First-principles data

compound	space group	case	method	remark	result	measured
Y2CoNiO6	R-3	-	N12-SX	-	theoretical maximum gap around the Fermi energy 0.852 eV; theoretical HOMO-LUMO gap 0.852 eV; maximum local spin moment 0.877 μB	-
FeCl3	P1	-	HSE06+D3(BJ)	-	theoretical maximum gap around the Fermi energy 3.263 eV; theoretical HOMO-LUMO gap 3.263 eV; maximum local spin moment 3.955 μB	FeCl3 (rhombohedral): ordered moment 4.3 μB (for Fe, neutron diffraction)
ordered KSbSe0.5Te1.5	P1	neutral Se-on-Te antisite (Se_Te) (site 2 of 3), 32 atoms/cell	hybrid DFT (HSE06)	-	theoretical maximum gap around the Fermi energy 1.589 eV; theoretical HOMO-LUMO gap 1.589 eV	-
trigonal Se	P3121	Mo substitutional (Mo_Se), 1.85% Mo doping	DFT (r2SCAN)	-	theoretical maximum gap around the Fermi energy 0.423 eV; theoretical HOMO-LUMO gap 0.423 eV	undoped Se (hexagonal, P3121): band gap 1.74 eV (300 K, direct)
Ga5AlN5As	P3	-	hybrid DFT (HSE06)	-	theoretical maximum gap around the Fermi energy 2.405 eV; theoretical HOMO-LUMO gap 2.405 eV; Hill shear modulus 95.98 GPa; E_VRH 241.3 GPa; elastic tensor component C11 301.1 GPa; elastic tensor component C12 107.1 GPa	-
Ba2HgPSb	P-1	neutral O interstitial, 30-atom cell	GW (G₀W₀@PBEsol)	-	theoretical maximum gap around the Fermi energy 0.655 eV; theoretical HOMO-LUMO gap 0.655 eV	-
Ge2Bi2Te5	R3m	-	hybrid DFT (HSE06)	-	theoretical maximum gap around the Fermi energy 0.421 eV; theoretical HOMO-LUMO gap 0.421 eV	-
Sc4In2AlN7	Cm	neutral In vacancy (site 2 of 2), 42-atom cell	DSH	-	theoretical maximum gap around the Fermi energy 1.181 eV; theoretical HOMO-LUMO gap 0.000 eV; total magnetic moment per cell 3 μB; maximum local spin moment 0.611 μB	-
orthorhombic CaTiO3	-	Sc replacing Ca (Sc_Ca), 1/8 substitution	DFT (PBEsol)	-	theoretical maximum gap around the Fermi energy 2.630 eV; theoretical HOMO-LUMO gap 0.000 eV	undoped CaTiO3 (Pnma): band gap 3.6 eV (approximate)
CuInAl4O8	F-43m	neutral Cu-on-Al antisite, 56-atom cell	hybrid DFT (HSE06)	-	theoretical maximum gap around the Fermi energy 0.809 eV; theoretical HOMO-LUMO gap 0.514 eV; total magnetic moment per cell 2 μB; maximum local spin moment 0.512 μB	-
RbKHgTe	F-43m	Li substituting for K, 1 in 8	hybrid DFT (HSE06)	-	theoretical maximum gap around the Fermi energy 2.317 eV; theoretical HOMO-LUMO gap 2.317 eV	-
ScIn6GaN8	C2/m	neutral N interstitial, 32-atom cell	DD-r²SCANH	-	theoretical maximum gap around the Fermi energy 1.086 eV; theoretical HOMO-LUMO gap 1.086 eV; total magnetic moment per cell 1 μB; maximum local spin moment 0.233 μB	-
MgLaNO	Pmc21	Al replacing Mg (Al_Mg), 1/8 substitution	DFT (PBEsol)	-	theoretical maximum gap around the Fermi energy 0.830 eV; theoretical HOMO-LUMO gap 0.000 eV	-
Sc2In3GaN6	P3m1	-	DFT (LDA)	-	theoretical maximum gap around the Fermi energy 1.326 eV; theoretical HOMO-LUMO gap 1.326 eV	-
MgCd2Zn3O6	Pm	-	v2-sregTM	-	theoretical maximum gap around the Fermi energy 0.416 eV; theoretical HOMO-LUMO gap 0.416 eV	-
Sr2SnO4	P42/ncm	Sc substituting for Sr, 1 in 8	hybrid DFT (HSE06)	-	theoretical maximum gap around the Fermi energy 3.725 eV; theoretical HOMO-LUMO gap 0.000 eV	undoped Sr2SnO4 (Cmce): optical gap 4.6 eV (roughly, at an unstated temperature, by optical absorption)
K6MnTe4	P63mc	Ga replacing Mn (Ga_Mn), 1/4 substitution	PBE0	-	theoretical maximum gap around the Fermi energy 1.349 eV; total magnetic moment per cell 16 μB; maximum local spin moment 4.614 μB	-
chalcopyrite AgGaSe2	I-42d	-	DD-RSH-CAM	-	theoretical maximum gap around the Fermi energy 1.744 eV; theoretical HOMO-LUMO gap 1.744 eV	band gap 1.8 eV (chalcopyrite, 298 K, direct)
SrClBr	P4/nmm	-	hybrid DFT (HSE06)	-	theoretical maximum gap around the Fermi energy 5.420 eV; theoretical HOMO-LUMO gap 5.420 eV	-
K2AuBi	Cmcm	Zn substituting for Au, 25% Zn	hybrid DFT (HSE06)	-	theoretical maximum gap around the Fermi energy 1.073 eV; theoretical HOMO-LUMO gap 0.000 eV	-
RhTaO4	P2/c	Pt replacing Rh (Pt_Rh), 1/4 substitution	hybrid DFT (HSE06)	-	theoretical maximum gap around the Fermi energy 1.757 eV; theoretical HOMO-LUMO gap 0.000 eV	-
Sb4Te3	R-3m	-	CAM-B3LYP	doubtful	theoretical maximum gap around the Fermi energy 2.109 eV; theoretical HOMO-LUMO gap 2.109 eV	-
BaH2O7Br2	C2/c	-	DFT (LDA)	-	theoretical maximum gap around the Fermi energy 4.188 eV; theoretical HOMO-LUMO gap 4.188 eV	-
GaAl7P8	P-42m	neutral P vacancy (next to 3 Al and 1 Ga), 64-atom cell	r²SCAN+D4	-	theoretical maximum gap around the Fermi energy 1.204 eV; theoretical HOMO-LUMO gap 0.430 eV	-